Computed values

Formula; Space group; Case; Method; Remark; Result; measured
Cu2HgPbS2Se2; Fmm2; -; LAK; -; density of states within about 0.2 eV of the Fermi energy 0.238 states/eV per atom; -
Rb2NiCl5; I4mm; -; mBJ; -; conduction-band effective mass 3.94 mₑ; -
Ga2Se2Te; I41md; (001) biaxial strain, ε = +1.5%; SOGGA; -; V/N 28.2 Å³/atom; unstrained Ga2Se2Te (I41md): volume = 28.26 Å³/atom (diffraction)
Cd4ZnSeTe4; I-4m2; -; vdW-DF2; -; enthalpy of formation -0.49 eV per atom; -
C4H9NO2Se; P-1; -; DD-r2SCANH; -; calculated minimum direct band gap 6.956 eV; -
CsAgAu2Se2; C2/m; (001) biaxial strain, ε = -1.6%; HSE06 hybrid DFT; -; calculated electronic band gap 2.52 eV; -
VPd5Te; P4/mmm; +1.5% uniaxial strain along [001]; DFT (PBEsol); -; "cell length a 3.858 Å; cell parameter along the c axis 7.738 Å; ρ 10.24 g cm⁻³; avg. NN distance rNN 2.727 Å; shortest V–X distance (X in the first shell) 2.724 Å; maximum distance from V to its first-shell neighbors 2.728 Å"; -
Hg4Se3Te; R3m; +2% biaxial strain in the (0001) plane; CHGNet 0.3.0 (machine-learned potential); -; "strain-induced change in total energy 0.970 meV/atom; mean in-plane stress σ∥ (positive = tensile) 0.345 GPa"; -
cubic K2SnCl6; Fm-3m; (001) biaxial strain, ε = -2%; r2SCAN meta-GGA; -; V/N 27.2 Å³/atom; unstrained K2SnCl6 (Fm-3m): volume = 27.64 Å³/atom (diffraction)
Ru3Ga; Fm-3m; -; PBEsol+DMFT; -; "largest paramagnetic-state d-shell local moment at long times 0.864 μ_B; highest instantaneous on-site magnetic moment of the d electrons 1.766 μ_B; quasi-particle mass in units of the bare band mass 1.922"; -
Nb5Ir7; Pmm2; +2.4% biaxial strain in the (001) plane; r2SCAN meta-GGA; -; V/N 16.0 Å³/atom; -
Mg2SiO4; Fd-3m; -; DFT (PBEsol); -; calculated electronic band gap 4.93 eV; Mg2SiO4 (forsterite, Pnma): optical gap = 7.5 eV (single crystal, onset of absorption, possibly excitonic, band gap may be higher, optical transmission)
NaFeP; P4/nmm; under 3 GPa; r2SCAN-L; -; V/N 15.0 Å³/atom; -
Hf2ZrGe2; P4/mbm; fixed Hf2VGe2 cell; PET-OMat-S (machine-learned potential); -; bulk elastic modulus 191 GPa; -
TiAl3-type VPd3; -; -; mBEEF; -; magnetization M 0.39 μB per atom; -
MgCdCo2O4; Cmmm; -; DFT-LDA; doubtful: it includes the strain energy of another functional's geometry; enthalpy of formation -1.33 eV per atom; -
AgAuGa2Se4; I-4; +0.75% uniaxial strain along [100]; HSE06 hybrid DFT; -; V/N 24.8 Å³/atom; -
CaMnTeSO8; P3m1; -; DFT (PBEsol); -; conduction-band effective mass 0.58 mₑ; -
Fe2O3; Ia-3; -; r2SCAN meta-GGA; -; V/N 10.5 Å³/atom; Fe2O3 (R-3c): volume = 10.04 Å³/atom (diffraction)
Ru2FeAl; Fm-3m; magnetic configuration: parallel; WC; -; largest atomic spin magnetic moment 2.649 μ_B; -
TaPd; P4/nmm; under uniaxial strain of +1% in the [100] direction; DFT (PBEsol); -; "density of states within about 0.2 eV of the Fermi energy 0.555 states/eV per atom; average electron speed at the Fermi level 4.437 10⁵ m/s; strain-induced change in total energy 0.579 meV/atom; uniaxial stress (tension positive) 1.022 GPa"; -
scheelite-type HfGeO4; -; (110) biaxial strain, ε = +2.4%; HSE06 hybrid DFT; -; calculated electronic band gap 5.94 eV; -
LiCoC4O4; P-43m; under 6 GPa; HSE06 hybrid DFT; -; "cell length a 5.345 Å; ρ 1.934 g cm⁻³; avg. NN distance rNN 1.273 Å; shortest Co–X distance (X in the first shell) 1.696 Å; maximum distance from Co to its first-shell neighbors 1.696 Å; volume strain εV -11.91 %"; LiCoC4O4 (P-43m) at ambient pressure: a = 5.542 Å (crystal structure determination)
La4IrSeS2; P2/m; -; DFT (PBEsol); -; V/N 25.7 Å³/atom; -